At the HSE06+D3 level, C15 Rh2Sm shows a lattice parameter a of 7.412 Å. In the lab, Rh2Sm (Fd-3m) shows a = 7.539 Å (MgCu2 type). According to HSE06 hybrid DFT, monoclinic double perovskite NbYbSr2O6 has a low-frequency dielectric constant of 31.8. When it is measured, the static permittivity is 31 (ceramic, microwave frequency). At the revPBE level, η-Sn4Au (Ccce, no. 68) shows a lattice parameter a of 6.725 Å, a length of lattice vector b of 11.984 Å and a unit-cell parameter c of 6.685 Å. Experimentally, it has a = 6.516 Å (298 K, Bond X-ray diffractometry, on the paper's own axes). According to PBE0, NiMn (P4/mmm, no. 123) has a formation enthalpy of -0.45 eV/atom. At the r2SCAN+rVV10 level, LaCsP4O12 (P21, no. 4) shows a lattice parameter a of 7.224 Å, a length of lattice vector b of 9.286 Å, a unit-cell parameter c of 8.813 Å and a ∠(a, c) of 99.36 deg. According to HSEsol, TiBe12 (I4/mmm) has a net magnetic moment μ of 0.00 μB/atom. According to DFT-LDA, CrLiGe2O6 pyroxene has a K0 of 117 GPa. According to AM05, orthorhombic lead(II) chloride has a volume of 27.0 Å3/atom. In experiments on it, the volume is 25.91 Å³/atom (diffraction). At the HSE06 hybrid DFT level, Fe4O5 (Cmcm, no. 63) shows a lattice parameter a of 2.865 Å, a length of lattice vector b of 9.880 Å and a unit-cell parameter c of 12.580 Å. In experiments on Fe4O5 (Cmcm), a = 2.896, b = 9.822, c = 12.581 Å (diffraction, on the paper's own axes). At the DFT-LDA level, fluorite cerium dioxide shows a calculated electronic band gap of 2.02 eV. Measurements on it find a band gap of 3.19 eV. According to HSE06+D3, alpha-Sn (Fd-3m) has a volume of 33.7 Å3/atom. As measured, Sn (Fd-3m) has a volume of 34.19 Å³/atom (diffraction). At the vdW-DF-cx level, manganese(II) sulfate (Cmcm, no. 63) (remark: in its own antiferromagnetic order) shows a net magnetic moment μ of 0.00 μB/atom.